Calculated properties

Compound	Space group	System	Functional	Remark	Result	measured
Na2TeO3	Pma2	(100) surface, 21.2 Å film	r2SCAN	doubtful	minimum distance between any two atoms 1.884 Å	-
hexagonal Na3Bi	P63/mmc	(0001) surface, 14.4 Å film	HSEsol	-	calculated energy gap 0.45 eV	Na3Bi (P63/mmc): band gap = 0.36 eV (film, 1 layer, 5 K, scanning tunnelling spectroscopy)
CsCl-type RuSi	Pm-3m	(110) surface, 10.4 Å film	PET-OMat-S (machine-learned potential)	-	surface formation energy 1.54 J/m^2	-
Cd5SSe2Te2	Cm	-	Stillinger-Weber (force field)	-	average volume per atom 29.4 Å^3/atom	-